Computed values

Experimentally, La3S4 (I-43d) has a volume of 23.76 Å³/atom (diffraction). At the BEEF-vdW level, La3S4 in I-43d shows a volume of 24 Å³/atom.